First-principles data

SrCu3Ag2 (space group P6/mmm, hexagonal) | DFT (r2SCAN) | density 7.567 g/cm³ | mean distance to the nearest neighbour 2.725 Å | lattice constant a 5.419 Å | lattice constant c 4.263 Å | mean distance from the Cu site to its 8 nearest neighbours 2.677 Å
AlN (space group F-43m, cubic), uniaxial strain ε = -1% along [111] | DFT (r2SCAN) | energy relative to the unstrained cell 1.576 meV/atom | uniaxial stress, positive in tension -4.574 GPa
Ba3Lu2O6 (space group I4/mmm) | DFT (LDA) | electron effective mass 1.14 electron masses
YSi2 (space group P6/mmm, hexagonal), uniaxial strain ε = +1.2% along [1-100] | SevenNet-0 (machine-learned potential) | volume 19.3 Å³ per atom; vs experiment: unstrained YSi2 (P6/mmm): volume 17.53 Å³/atom (diffraction)
Mg2Pd3Sb (space group P-3m1, trigonal), biaxially strained by +2.4% in the (0001) plane, cell otherwise fixed | DFT (PBEsol) | density of states within about 0.2 eV of the Fermi level 0.348 states/eV per atom | mean in-plane stress, positive in tension 5.742 GPa
V2Pd5Pt (space group I4/mmm, tetragonal) | DFT (PBEsol) (remark: not the ground state) | magnetic moment 0.30 μB per atom
ordered HgS0.4Te0.6 (space group Imm2, orthorhombic) | Stillinger-Weber (force field) | volume 29.9 Å³ per atom
cubic spinel CdIn2O4, biaxially strained by +2.4% in the (111) plane, cell otherwise fixed | DFT (PBEsol) | theoretical smallest direct gap 0.829 eV
BaSrPdAg (space group Amm2, orthorhombic), biaxially strained by +1% in the (001) plane | DFT (r2SCAN) | density of states within about 0.2 eV of the Fermi level 0.501 states/eV per atom | mean Fermi velocity 5.018 10⁵ m/s | energy relative to the unstrained cell 0.960 meV/atom | mean in-plane stress, positive in tension 0.495 GPa
W2ZnO4 (space group Fd-3m) | DFT (r2SCAN) (remark: without LO-TO splitting) | highest zone-center phonon 757 cm⁻¹
ZrAuZn (space group I4mm) | SevenNet-0 (machine-learned potential) (remark: doubtful: it relaxed to a cell whose proportions differ from the given one's by over 8%) | formation energy -0.45 eV per atom
Ti2Ni (space group I4/mmm, tetragonal), biaxially strained by -1.2% in the (001) plane | hybrid DFT (HSE06) | lowest optical phonon at the zone centre (negative if imaginary) 171.4 cm⁻¹